According to r²SCAN, PtCoO2 delafossite has a density of states within about 0.2 eV of the Fermi level of 0.132 states/eV per atom, a shear modulus (Hill average) of 115.6 GPa, a Young's modulus (Hill average) of 302.9 GPa, an elastic constant C11 of 391.2 GPa, an elastic constant C12 of 167.2 GPa and an elastic constant C13 of 158.7 GPa.
According to PBEsol, Mo2InGaO8 (Imm2) has a density of states within about 0.4 eV of the Fermi level of 0.385 states/eV per atom, a spin polarisation near the Fermi level of 38.03 %, a shear modulus (Hill average) of 76.72 GPa, a Young's modulus (Hill average) of 204.9 GPa, a highest zone-centre vibration of the computed cell of 722.5 cm⁻¹ and a largest spin moment on one atom of 0.673 μB.
According to rSCAN, tantalum diselenide (R-3m, No. 166) (-0.75% uniaxial strain along [11-20]) has a calculated band gap of 0.00 eV. Measurements on unstrained TaSe2 (P63/mmc) find a band gap of 0 eV (a metal, no gap).
At the LDA level, Al4P2AsSb (P-42m, No. 111) shows an energy of formation of -0.41 eV/atom.
According to SevenNet-0 (machine-learned potential), ScPdAg (P6_3/mmc, No. 194) has an energy of formation of -0.65 eV/atom.
According to WC, VCr3B2 (Fmm2, No. 42) has a density of states within about 0.2 eV of the Fermi level of 0.834 states/eV per atom.
According to PET-OMAD-S+D3(BJ) (machine-learned potential), gamma-H4NBr has a lowest optical phonon at the zone centre (negative if imaginary) of 67.37 cm⁻¹.
According to PBEsol, In3GaN2SbP (Cm, No. 8) has a density of states within about 0.2 eV of the Fermi level of 0.128 states/eV per atom, a shear modulus (Hill average) of 30.06 GPa, a Young's modulus (Hill average) of 80.23 GPa, a Poisson's ratio (Hill average) of 0.334, a Vickers hardness (empirical estimate) of 4.539 GPa and a longitudinal speed of sound in a polycrystal of 4.482 km/s.
At the rigid-ion Morse (force field) level, Sr2CaO3 (P-3m1, No. 164) (+1% biaxial strain in the (0001) plane, other dimensions held) shows a lowest optical phonon at the zone centre (negative if imaginary) of 106.4 cm⁻¹.
At the HSE12s level, MoAgZn2 (P4/mmm) shows a density of states within about 0.2 eV of the Fermi level of 0.261 states/eV per atom and a mean Fermi velocity of 8.599 10⁵ m/s.
According to r²SCAN, Cu2SnTe3 (Imm2, No. 44) (remark: without LO-TO splitting) has a top optical phonon of 185 cm-1.
According to HSE06, Ta3NbNi4Ga4 (P-43m, No. 215) has a highest zone-centre vibration of the computed cell of 282.8 cm⁻¹ and an energy of mixing from TaNiGa and NbNiGa in the F-43m structure of -0.180 meV/atom.
At the r2SCAN-L level, Ti6O (P-31m, No. 162) shows a density of states within about 0.2 eV of the Fermi level of 0.738 states/eV per atom.
According to PBEsol, FeCo2Sn4 (I4/mmm, No. 139) has a bulk modulus of 114 GPa.
According to MACE-MPA-0 (machine-learned potential), V3In (Pm-3n) (remark: doubtful: the cell is unstable against strain in DFT) has a shear modulus (Hill average) of 31.75 GPa, a Young's modulus (Hill average) of 88.99 GPa, an elastic constant C11 of 187.4 GPa, an elastic constant C12 of 131.4 GPa, an elastic constant C44 of 34.52 GPa and a Poisson's ratio (Hill average) of 0.401.
According to SevenNet-0+D3(BJ) (machine-learned potential), LaZr2NbO8 (I-4) has a volume of 12.6 Å³/atom.
At the PBEsol+SOC level, NbAgCo2Ni2 (Imm2, No. 44) shows a net moment of 0.22 μB/atom.
At the r²SCAN level, W4Rh (I4/m, No. 87) shows a density of states within about 0.2 eV of the Fermi level of 0.992 states/eV per atom.
According to HSE03, copper(II) selenite (P-1, No. 2) (at 2 GPa) (remark: not the ground state) has a net moment of 0.20 μB/atom. As measured, CuSeO3 (Pnma) at ambient pressure has a saturation moment per atom of 0.16 μB (powder, SQUID magnetometry in 1 T).
At the mBEEF level, Ni4InGe3 (Im-3m) (on the lattice of Ni4AlGe3) shows a net moment of 0.00 μB/atom.
According to r²SCAN, Sr2TaNO3 (Cmcm, No. 63) has a lattice constant a of 12.50 Å, a lattice constant b of 5.778 Å, a lattice constant c of 5.718 Å, a density of 6.724 g/cm³, a mean distance to the nearest neighbour of 2.140 Å and a shortest distance from Sr to its first shell of neighbours of 2.454 Å.
According to r²SCAN, B2 ruthenium aluminide (Pm-3m, No. 221) (-3.6% uniaxial strain along [001], other dimensions held) has a phonon-limited resistivity at 300 K of 6.0 μΩ cm. Experimentally, unstrained RuAl (Pm-3m) has a resistivity of 14.3 μΩ cm (polycrystal, 300 K, van der Pauw).
At the r²SCAN level, VNb2Rh3 (P4/mmm, No. 123) shows a volume of 14.9 Å³/atom.
According to PBEsol, TiMnIrSn (F-43m) has a bulk modulus of 220 GPa.